Within r2SCAN+rVV10, Al3GaSb4 [P-43m, no. 215] is found to have a formation energy of -0.23 eV per atom.

SeTe3Zn4 [P3m1, no. 156] was studied in revTPSS (remark: doubtful: it includes the strain energy of another functional's geometry), where its formation energy equals -0.41 eV per atom.

Within optB88-vdW, PbSi2Sn3 [Imm2, no. 44] is found to have a formation energy of 0.23 eV per atom.

Within LAK, Al2C2Sr [P-3m1, no. 164] is found to have a formation energy of -0.21 eV per atom.

Ga2Al2As3Sb [Cmm2] was studied in PBEsol, where its formation energy equals -0.28 eV per atom.

Within PET-OMat-S (machine-learned potential), ScNi2P2 [I4/mmm] is found to have a formation energy of -0.95 eV per atom.

Hf2S2Se4Ti [C2/m, no. 12] was studied in rev-vdW-DF2, where its formation energy equals -1.44 eV per atom.

Within SOGGA, HfPd [P4/nmm, no. 129] is found to have a formation energy of -0.63 eV per atom. In the lab, HfPd (Cmcm) shows a formation enthalpy of -134.8 kJ/mol (high-temperature mixing calorimetry at 1400 K).

Within r2SCAN, AlIr2Mo [P4/mmm, no. 123] is found to have a formation energy of -0.69 eV per atom.

Within RPA@r2SCAN, rock-salt OTa is found to have a formation energy of -1.03 eV per atom.

CuHfRuSc [F-43m, no. 216] was studied in SOGGA, where its formation energy equals -0.40 eV per atom.

CoRhTa2 [P4/mmm, no. 123] was studied in PBEsol, where its formation energy equals -0.30 eV per atom.